Calculated properties

compound; space group; experiment; functional; remark; result
epsilon-FeO(OH); Pmn21; "FeO(OH) (Pnma): ordered moment 3.8 μB (powder, for Fe, quoted from Bocquet and Kennedy); FeO(OH) (goethite, Pnma): saturation magnetisation 0.0025 T (weak parasitic ferromagnetism, approximate)"; DFT-r2SCAN; -; "highest magnetic moment on any atom 3.74 μB; spontaneous magnetization 0.00 T; E(lowest non-FM order) − E(FM) -298 meV per magnetic atom"
Lu5Ir3B; P63/mcm, #193; -; DFT-r2SCAN; -; "highest magnetic moment on any atom 0.18 μB; spontaneous magnetization 0.03 T; absolute spin polarisation at the Fermi level 2 %; E(lowest non-FM order) − E(FM) 2 meV per magnetic atom"
Pr6Fe13In; I4/mcm; -; DFT-r2SCAN; "4f moments left out; the magnetic order is undecided"; "highest magnetic moment on any atom 2.90 μB; spontaneous magnetization 0.00 T; absolute spin polarisation at the Fermi level 0.0 %; E(lowest non-FM order) − E(FM) -1 meV per magnetic atom"
SrEuTi2O6; Cmmm, #65; -; DFT-r2SCAN; the magnetic order is undecided; "highest magnetic moment on any atom 6.61 μB; spontaneous magnetization 0.68 T; absolute spin polarisation at the Fermi level 70 %; E(lowest non-FM order) − E(FM) -1 meV per magnetic atom"
MnAs; P63/mmc; ordered moment 3.4 μB (NiAs type, for Mn), saturation magnetisation 0.842 T (hexagonal); r2SCAN+U; -; "highest magnetic moment on any atom 4.18 μB; spontaneous magnetization 1.24 T; absolute spin polarisation at the Fermi level 91 %; E(lowest non-FM order) − E(FM) 131.9 meV per magnetic atom"
KNi2NbO6; P312, #149; -; r2SCAN+rVV10; -; "highest magnetic moment on any atom 1.59 μB; spontaneous magnetization 0.00 T; E(lowest non-FM order) − E(FM) -1 meV per magnetic atom"
NaGd2F7; C2/m; -; DFT-PBE; -; "highest magnetic moment on any atom 6.81 μB; spontaneous magnetization 0.00 T; E(lowest non-FM order) − E(FM) -1 meV per magnetic atom"
Cu6CrO8; Fm-3m, #225; -; r2SCAN+U; -; "highest magnetic moment on any atom 2.23 μB; spontaneous magnetization 0.13 T; E(lowest non-FM order) − E(FM) 4 meV per magnetic atom"
EuI2; Pnma; -; r2SCAN+rVV10; -; "highest magnetic moment on any atom 6.94 μB; spontaneous magnetization 0.67 T; E(lowest non-FM order) − E(FM) 1 meV per magnetic atom"
K2NpF6; P-62m, #189; -; DFT-r2SCAN; -; "highest magnetic moment on any atom 2.60 μB; spontaneous magnetization 0.00 T; E(lowest non-FM order) − E(FM) -1 meV per magnetic atom"
CrAsO4; P21/c, #14; -; DFT-r2SCAN; -; "highest magnetic moment on any atom 2.36 μB; spontaneous magnetization 0.00 T; E(lowest non-FM order) − E(FM) -21 meV per magnetic atom"
Cs2K2RhO4; C2/m, #12; -; DFT-r2SCAN; -; "highest magnetic moment on any atom 1.32 μB; spontaneous magnetization 0.00 T; E(lowest non-FM order) − E(FM) -6 meV per magnetic atom"
EuIr4Ge2; Cmmm, #65; -; DFT-r2SCAN; -; "highest magnetic moment on any atom 6.71 μB; spontaneous magnetization 0.66 T; absolute spin polarisation at the Fermi level 39 %; E(lowest non-FM order) − E(FM) 3 meV per magnetic atom"
MnIr; I41/amd; -; DFT-r2SCAN; -; "highest magnetic moment on any atom 3.48 μB; spontaneous magnetization 0.00 T; absolute spin polarisation at the Fermi level 0.0 %; E(lowest non-FM order) − E(FM) -273 meV per magnetic atom"
Cu2ScO4; P42/mmc, #131; -; DFT-r2SCAN; -; "highest magnetic moment on any atom 0.24 μB; spontaneous magnetization 0.00 T; absolute spin polarisation at the Fermi level 0.0 %; E(lowest non-FM order) − E(FM) -12 meV per magnetic atom"
BaCr2Te2; I4/mmm; -; r2SCAN+rVV10; -; "highest magnetic moment on any atom 3.85 μB; spontaneous magnetization 0.00 T; E(lowest non-FM order) − E(FM) -375 meV per magnetic atom"
CaYTi2O6; P21, #4; -; r2SCAN+U; -; "highest magnetic moment on any atom 0.62 μB; spontaneous magnetization 0.10 T; E(lowest non-FM order) − E(FM) 1 meV per magnetic atom"
Fe6NiRh; P4/mmm, #123; -; DFT-r2SCAN; -; "highest magnetic moment on any atom 3.14 μB; spontaneous magnetization 2.28 T; absolute spin polarisation at the Fermi level 62 %; E(lowest non-FM order) − E(FM) 60 meV per magnetic atom"
MnRh4Al3; Im-3m; -; DFT-PBE; -; "highest magnetic moment on any atom 3.55 μB; spontaneous magnetization 0.00 T; absolute spin polarisation at the Fermi level 0.0 %; E(lowest non-FM order) − E(FM) -32 meV per magnetic atom"
FeI3; R-3, #148; -; r2SCAN+rVV10; -; "highest magnetic moment on any atom 3.81 μB; spontaneous magnetization 0.00 T; E(lowest non-FM order) − E(FM) -21 meV per magnetic atom"
CrNbF6; P-1, #2; -; r2SCAN+U; the magnetic order is undecided; "highest magnetic moment on any atom 3.12 μB; spontaneous magnetization 0.00 T; E(lowest non-FM order) − E(FM) -1 meV per magnetic atom"
MnFeO2; P4/mmm, #123; -; r2SCAN+U; -; "highest magnetic moment on any atom 4.21 μB; spontaneous magnetization 0.00 T; E(lowest non-FM order) − E(FM) -58.5 meV per magnetic atom"
Cs2AgFeF6; R-3m; -; r2SCAN+U; -; "highest magnetic moment on any atom 4.09 μB; spontaneous magnetization 0.00 T; E(lowest non-FM order) − E(FM) -1 meV per magnetic atom"
NiHPO4·4H2O; P1, #1; -; r2SCAN+U+rVV10; -; "highest magnetic moment on any atom 1.74 μB; spontaneous magnetization 0.00 T; E(lowest non-FM order) − E(FM) -2 meV per magnetic atom"
FeB; I41/amd, #141; "FeB (FeB type, Pnma): saturation moment per atom 0.56 μB (bulk magnetic measurements); FeB (Pnma): ordered moment 1.1 μB (for Fe, 4 K, magnetisation)"; DFT-r2SCAN; -; "highest magnetic moment on any atom 2.19 μB; spontaneous magnetization 1.52 T; absolute spin polarisation at the Fermi level 39 %; E(lowest non-FM order) − E(FM) 29 meV per magnetic atom"
RbMnFeSe3; Ama2, #40; -; r2SCAN+rVV10; -; "highest magnetic moment on any atom 3.85 μB; spontaneous magnetization 0.00 T; E(lowest non-FM order) − E(FM) -384 meV per magnetic atom"
ZrCuZn; P4122; -; DFT-r2SCAN; -; "highest magnetic moment on any atom 0.73 μB; spontaneous magnetization 0.31 T; absolute spin polarisation at the Fermi level 3 %; E(lowest non-FM order) − E(FM) 41 meV per magnetic atom"
LiCo2O3; C2/m, #12; -; r2SCAN+U; -; "highest magnetic moment on any atom 2.57 μB; spontaneous magnetization 0.00 T; E(lowest non-FM order) − E(FM) -24 meV per magnetic atom"
Sr2PdWO6; P21/c, #14; -; DFT-r2SCAN; -; "highest magnetic moment on any atom 1.24 μB; spontaneous magnetization 0.00 T; E(lowest non-FM order) − E(FM) -77 meV per magnetic atom"
Hg2FePd3Se6; P-3m1, #164; -; DFT-r2SCAN; -; "highest magnetic moment on any atom 3.52 μB; spontaneous magnetization 0.00 T; absolute spin polarisation at the Fermi level 0.0 %; E(lowest non-FM order) − E(FM) -78.8 meV per magnetic atom"
WOCl2; C2/c, #15; -; r2SCAN+U; -; "highest magnetic moment on any atom 1.23 μB; spontaneous magnetization 0.00 T; E(lowest non-FM order) − E(FM) -1.7 meV per magnetic atom"
Mn2Sn; P63/mmc, #194; saturation magnetisation 0.59 T (at liquid air temperature); DFT-r2SCAN; -; "highest magnetic moment on any atom 4.04 μB; spontaneous magnetization 0.00 T; absolute spin polarisation at the Fermi level 0.0 %; E(lowest non-FM order) − E(FM) -49 meV per magnetic atom"